AlZr$_{4}$InC$_{2}$ [P$\bar{6}$m2]
functional: PET-MAD-S 1.6 (machine-learned potential)
volume: 17.9 Å³/atom

V$_{2}$W [I4/mmm]
functional: r2SCAN
volume: 14.1 Å³/atom

CsNaPdH$_{2}$ [I4mm]
functional: MACE-MPA-0 (machine-learned potential)
volume: 22.8 Å³/atom

ScGaAlN$_{3}$ [I4mm], at a pressure of 2.5 GPa
functional: PET-OMat-S (machine-learned potential)
volume: 9.9 Å³/atom

La6As2Se3S [C2]
functional: HSEsol
volume: 27.3 Å³/atom

InAl$_{3}$P$_{4}$ [I4/mmm]
functional: GFN1-xTB (tight binding)
volume: 18.2 Å³/atom

B3N2P [I-4m2]
functional: vdW-DF3-opt1
volume: 7.7 Å³/atom

fergusonite lutetium tantalate [C2/c]
functional: PET-OMAD-S+D3(BJ) (machine-learned potential)
volume: 11.6 Å³/atom
experiment: LuTaO4 (P2/c): volume 11.92 Å³/atom (diffraction)

AuCuGa$_{4}$ [P4/mmm]
functional: LAK
volume: 18.3 Å³/atom

MgTa2O6 [P42/mnm], -0.8% uniaxial strain along [110]
functional: HSE06
volume: 11.3 Å³/atom
experiment: unstrained MgTa2O6 (P42/mnm): volume 11.38 Å³/atom (diffraction)

HfZrMoAu [P4mm]
functional: PBEsol
volume: 18.5 Å³/atom

PdPtSi [F-43m]
functional: r2SCAN
volume: 15.4 Å³/atom

B$_{2}$PSb [R3m], (11$\bar{2}$0) biaxial strain, ε = +4.5%
functional: PBEsol+D3
volume: 15.9 Å³/atom

SnMgSe$_{2}$ [P6$_{3}$mc], +1.6% uniaxial strain parallel to [1$\bar{1}$00]
functional: BEEF-vdW
volume: 30.2 Å³/atom

Sr4Br7Cl [Pm]
functional: r2SCAN
volume: 34.7 Å³/atom

TiTe$_{2}$S [P2$_{1}$/m]
functional: r2SCAN+D3(BJ)
volume: 23.8 Å³/atom

Al$_{2}$GaSb$_{3}$ [R3]
functional: optB88-vdW
volume: 30.3 Å³/atom

Ta$_{2}$CSi [Pmc2$_{1}$]
functional: r2SCAN+D3(BJ)
volume: 13.8 Å³/atom

LuAgOS [Cmme]
functional: r2SCAN
volume: 17.1 Å³/atom

W2Mo2Si7Ge [I4mm], at 4.5 GPa
functional: PBEsol
volume: 13.2 Å³/atom

LaCuSi$_{3}$ [Fmm2]
functional: r2SCAN+SOC
volume: 17.8 Å³/atom

CdNbIr2 [P4/mmm]
functional: HSE06
volume: 16.3 Å³/atom

Na$_{2}$TlNbO$_{4}$ [I$\bar{4}$2m], (001) biaxial strain, ε = -3%
functional: PBEsol
volume: 16.5 Å³/atom

Ca$_{6}$S$_{5}$Se [C2/m], at a pressure of 4 GPa
functional: r2SCAN+D3(BJ)-ATM
volume: 21.9 Å³/atom